Sc2GaN3 (P-3m1)
functional: DFT-r2SCAN
volume: 11 Å³ per atom

MoCo2 (Fd-3m)
functional: DFT-PBE
volume: 12 Å³ per atom

SnSi6Ge7 (No. 146), +1.6% isotropic strain within the (0001) plane
functional: GFN1-xTB (tight binding)
volume: 24 Å³ per atom

TaNb2VO8 (No. 35)
functional: DFT-PBEsol
volume: 11 Å³ per atom

γ-titanium aluminide (No. 123)
functional: EAM (force field)
volume: 17 Å³ per atom

WVCN (No. 160)
functional: SevenNet-0 (machine-learned potential)
volume: 10 Å³ per atom

In2PAs (No. 160)
functional: DFT-PBE
volume: 28 Å³ per atom

pyrochlore Y2Ge2O7 (Fd-3m)
functional: MACE-MPA-0 (machine-learned potential)
volume: 11 Å³ per atom
lab value: Y2Ge2O7 (P43212): volume 13.01 Å³/atom (295 K, diffraction)